Computed values

- FeB-type TiSi (space group Pnma): DFT-r2SCAN shear modulus 106 GPa, Young's modulus 259 GPa [measured: Young's modulus = 255 GPa (polycrystal, nanoindentation at 50 mN)]
- SbTeSe (space group C2/m): r2SCAN+rVV10 shear modulus 13 GPa, Young's modulus 34 GPa
- TaZnAl (space group Cmcm): DFT-r2SCAN shear modulus 120 GPa, Young's modulus 291 GPa
- Sr3CdO4 (space group R-3c): DFT-r2SCAN shear modulus 36 GPa, Young's modulus 95 GPa
- RbTbSe2 (space group R-3m): DFT-r2SCAN shear modulus 25 GPa, Young's modulus 62 GPa
- RbSeO2F (space group P2_1/m): r2SCAN+rVV10 shear modulus 10 GPa, Young's modulus 26 GPa
- Nd2SiP (space group Cmcm): r2SCAN+rVV10 shear modulus 51 GPa, Young's modulus 126 GPa
- Ba2V3O8(OH) (space group P21/m): r2SCAN+U shear modulus 40 GPa, Young's modulus 102 GPa